Formula, Symmetry, Theory, Calculated bandgap energy [eV], lab value
monoclinic Hg2SO3F2, #6, HSE06, 3.5, -
tetragonal Zn4PTe2I, #82, DD-RSH-CAM with spin-orbit coupling, 2.7, -
tetragonal ZnB2Se4, #82, HSE06, 3.2, -
cubic ScBiKr2F6, #225, HSE06, 7.1, -
rhombohedral HgSiO3, #148, DD-r²SCANH with spin-orbit coupling, 2.2, -
cubic calcium scandium germanate, #230, HSE06, 5.5, -
AlGeO3, P-31m, HSE06, 5.1, -
tetragonal BiIr2Y5, #140, r2SCAN, 0.0, -
trigonal CuYTe2, #156, HSE06, 1.1, "CuYTe2 (low-temperature trigonal, P-3m1): band gap = 0.6 eV (ceramic)"
monoclinic NbTaS6, #6, PBE, 0.0, -
rhombohedral GaInS2, #160, HSE06, 1.9, -
hexagonal AlCaSi, #194, r²SCAN+rVV10, 0.0, "AlCaSi (P-6m2): band gap = 0 eV (a metal, no gap)"
KNaLi12S7, P-6, HSE06, 4.7, -
orthorhombic Sn2RhNa, #63, r2SCAN, 0.0, -
Be4AlAsSe4, I-4, r²SCAN+rVV10, 2.4, -
monoclinic Nb2AgLiO6, #9, HSE06, 3.1, -
orthorhombic Ti4CaBa3O12, #38, HSE06, 3.5, -
KNa2CuO2, I4mm, r2SCAN, 2.0, -
tetragonal Al2AgNaCl8, #82, r²SCAN+rVV10, 4.1, -
rhombohedral LiCsTeO3, #160, HSE06, 4.8, -
tetragonal SrSbF, #129, r²SCAN+rVV10, 0.0, -
tetragonal silver bismuth selenide, #141, HSE06, 0.4, AgBiSe2 (P-3m1): band gap = 0.6 eV (at an unstated temperature)
tetragonal Ga2Mg2BaN4, #83, r2SCAN, 2.2, -
cubic La3S4, #220, r²SCAN+rVV10, 0.0, -